Al₂WO₆ (P-31m, no. 162) by r²SCAN => cell volume per atom 9 Å³/atom
Li₂AuI₃ (C222, no. 21) by r2SCAN+rVV10 => cell volume per atom 33 Å³/atom
Rb2PdI6 (C2/m) by r2SCAN+rVV10 => cell volume per atom 43 Å³/atom [observed: Rb2PdI6 (Fm-3m): volume 38.87 Å³/atom (diffraction)]
spinel CuTi₂S₄ (Fd-3m, no. 227) by PBEsol => cell volume per atom 17 Å³/atom [observed: volume 17.89 Å³/atom (293 K, diffraction)]